DFT results

r²SCAN gives V6CrSi (Pm-3) a bulk modulus K of 186 GPa.
r2SCAN+rVV10 predicts that RbAcTiSe4 (P2_1/m, monoclinic) has a Rb 4p PDOS per atom integrated over occupied states of 6.0, a centroid of the occupied Rb 4p PDOS (E_VBM = 0) of -10.19 eV, an Ac 6d PDOS per atom integrated over occupied states of 1.8, an Ac 5f PDOS per atom integrated over occupied states of 0.5, a centroid of the occupied Ac 5f PDOS (E_VBM = 0) of -2.85 eV and a Ti 3d PDOS per atom integrated over occupied states of 2.7.
r2SCAN+SOC gives Cs2RbCa2Cl7 (I4/mmm, tetragonal) a valence-band spin splitting Δv of 0.00 meV, a k-linear spin-splitting coefficient of the valence band of 0.00 eV Å, a spin-orbit-induced spin splitting in the conduction band of 0.00 meV and a spin-splitting coefficient α for conduction electrons of 0.00 eV Å.
HSE06 predicts that KMnF4 (P2_1/c, monoclinic) has a size of the largest magnetic moment inside any manganese atomic sphere of 3.26 Bohr magnetons. In the lab, KMnF4 (P21/c) shows an ordered moment of 2.83 μB (for Mn, 1.5 K, neutron powder diffraction).
r²SCAN predicts that MgIrPtB (Amm2, orthorhombic) has a (ρλ)_max (worst transport axis) of 25.8 ×10⁻¹⁶ Ω m².
r2SCAN+SOC predicts that C8H10CuNS (R3) has a r²SCAN energy gap with spin-orbit interaction of 2.28 eV.
r²SCAN gives K2LuIrO6 (Fm-3m, cubic) an ε′(633 nm) of 3.4 and an imaginary permittivity ε″ at 633 nm of 10.
r²SCAN predicts that ZrTa6Sn6 (P6/mmm, hexagonal) has an average interband contribution to Im(ε) in the 800–2500 nm range of 36.
r²SCAN predicts that TaNi14Si (P4/mmm, tetragonal) has a formation energy from the elements of -0.14 eV per atom.
r2SCAN+U gives Ba3NiGe2O8 (P-3m1, trigonal) a basal-plane hole effective mass of 4.7 m0 and an effective hole mass along the crystallographic c axis of 6.7 m0.
r2SCAN+rVV10 gives Tl2Cu2TiTe4 (C222, orthorhombic) a centroid of the occupied Ti 3d PDOS (E_VBM = 0) of -1.84 eV, a Te 5s PDOS per atom integrated over occupied states of 1.8, a centroid of the occupied Te 5s PDOS (E_VBM = 0) of -11.13 eV, a Te 5p PDOS per atom integrated over occupied states of 4.5 and a centroid of the occupied Te 5p PDOS (E_VBM = 0) of -2.58 eV.
r2SCAN+U gives Ce7BBr12 (R-3) a Vzz at the B nucleus of 0.018 ×10²¹ V/m², a B quadrupolar asymmetry parameter ηQ of 0.12, an abs(CQ) for B of 0.018 MHz and a highest B NQR frequency of 0.009 MHz.